Computed values

compound  space group  system  theory  remark  result  experimental value
Zr$_2$CN  P4/mmm, #123  uniaxial [001] strain of -3%  DFT (PBEsol)  -  lattice constant a 3.281 Å; lattice constant c 4.473 Å; density 7.189 g/cm³; mean distance to the nearest neighbour 2.236 Å; shortest distance from C to its first shell of neighbours 2.236 Å; longest distance from C to its first shell of neighbours 2.320 Å  -
GaAlBN3  P-3m1  -  HSE06 hybrid DFT  -  calculated band gap 2.68 eV  -
Fe$_2$SSe  -  two-dimensional structure, uniaxial strain of +3% parallel to the shortest primitive vector  DFT (PBEsol)  -  energy relative to the unstrained cell 5.225 meV/atom; uniaxial stress, positive in tension 1.894 N/m  -
Pb2WO5  C2/m  -  rVV10  -  calculated band gap 2.83 eV  optical gap 3.9 eV (at an unstated temperature, by ultraviolet and visible reflectance, on a powder)
BiSbTe$_3$  -  two-dimensional structure, biaxial in-plane strain ε = +3%  PET-OMAD-S (machine-learned potential)  without LO-TO splitting  highest zone-center phonon frequency 158 cm-1  -
hcp lutetium  -  -  PET-OMat-S (machine-learned potential)  without LO-TO splitting  highest zone-center phonon frequency 114 cm-1  -
In$_2$TeSe  Cm, #8  -1.2% equibiaxial strain in (001)  PBE+D3(BJ)  -  longest distance from In to its first shell of neighbours 2.841 Å; strain normal to the (001) plane 0.907 %  -
Ti$_2$Pt$_2$S$_7$Se  Cm, #8  fixed Sn$_2$Pt$_2$S$_7$Se cell  revPBE  -  calculated smallest direct gap 0.726 eV  -